Calculated properties

Zn3S2Se (P3m1) (+1.2% biaxial strain in the (11-20) plane) was studied in PBE+D3(BJ), where its theoretical band gap equals 1.34 eV.

Within SevenNet-0+D3(BJ) (machine-learned potential), CuSe2O5 (C2/c) (ε_biax = +1.5% in the (010) plane, all other strains zero) (remark: not the ground state) is found to have an energy relative to the unstrained cell of 0.837 meV/atom and a mean in-plane stress, positive in tension of 0.602 GPa.

Within PET-OMat-S (machine-learned potential), ordered Sn0.5Ge2.5N4 (R-3m) is found to have a volume of 10.8 Å³/atom.

Within GLLB-SC, ordered In0.5Ga0.5S0.5Se0.5 (P3m1) (biaxial ε∥ = +3%, (0001) plane) is found to have a theoretical smallest direct gap of 0.751 eV.

Hf3Si3N8 (R3) was studied in DFT (PBEsol), where its mean electron mass equals 0.99 m_e.

Within LAK, HfCo2Si (P4/mmm) (+1% uniaxial strain along [110]) is found to have a density of states within about 0.2 eV of the Fermi level of 0.529 states/eV per atom.

As measured, unstrained VOCl (Pmmn) has an ordered moment of 1.3 μB (for V, 2 K, neutron powder diffraction). Within HSE06+D3(BJ), VOCl (Pmmn) (biaxial ε∥ = +2.25%, (001) plane) is found to have a largest spin moment on one atom of 1.552 μB.

Pt3NiSi4 (Pm) (biaxial ε∥ = +2%, (010) plane) was studied in AM05, where its theoretical band gap equals 0.00 eV.